Q: What does PBEsol give for α-Ta2C?
A: The near-Fermi-level density of states (DOS, window half-width ≈ 0.2 eV) is 0.237 states/eV per atom and the mean magnitude of the group velocity on the Fermi surface is 4.457 10⁵ m/s.

Q: What does LDA give for Fe2Pd in Cmmm?
A: The computed Eg is 0.0 eV.

In experiments on SiP (Cmc21), the volume is 20.64 Å³/atom (293 K, diffraction).
Task: estimate the LDA result for SiP in P-3m1.
Answer: atomic volume 19 Å3/atom

Q: What does HSE06 give for Ba2Mg2SeS3 in Pmm2?
A: The formation energy per atom is -1.9 eV/atom.

Task: estimate the HSE06 result for BeZnSe2 in I-42d.
Answer: computed minimum direct energy gap 3.636 eV

Q: What does HSE06 give for RbCsI2O6 in Pm?
A: The lattice parameter along the a axis is 4.641 Å, the lattice constant b is 6.591 Å, the length of lattice vector c is 6.635 Å, the density ρ is 4.649 g/cm³, the mean nearest-neighbor separation is 2.075 Å and the ∠(a, c) of the conventional cell is 90.66 degrees.

Measurements on Bi4O7 (P-1) find a band gap of 1.82 eV (powder, UV-vis diffuse reflectance).
Q: What does HSE06 give for Bi4O7 in P-1?
A: The computed minimum direct energy gap is 2.350 eV.

Q: What does HSE06 give for BaNbSbO6 in Cm (remark: doubtful)?
A: The harmonic mean of the directional hole effective masses is 3.320 m0.

Q: What does mBEEF give for AgCu2PS4 in Pmn2_1 ((001) in-plane biaxial strain of +0.8%)?
A: The computed Eg is 1.7 eV.

Q: What does r2SCAN give for Ni2CoIn3 in Cmmm (on the lattice of Ni2AuIn3)?
A: The near-Fermi-level density of states (DOS, window half-width ≈ 0.2 eV) is 0.575 states/eV per atom, the near-EF spin polarization is -41.14 %, the largest on-site spin moment is 1.878 Bohr magnetons, the intraband plasma frequency ωp (isotropic average) is 4.602 eV and the (ρλ)_avg over directions is 14.45 10⁻¹⁶ Ω m².

Task: estimate the PBEsol result for Mg8SeSTe6 in Pm (+2% uniaxial strain along [010]).
Answer: frequency of the lowest Γ-point optical mode (negative values denote imaginary frequencies) 39.94 1/cm

Q: What does BEEF-vdW give for SrCu2Al3 in P6/mmm?
A: The atomic volume is 18 Å3/atom.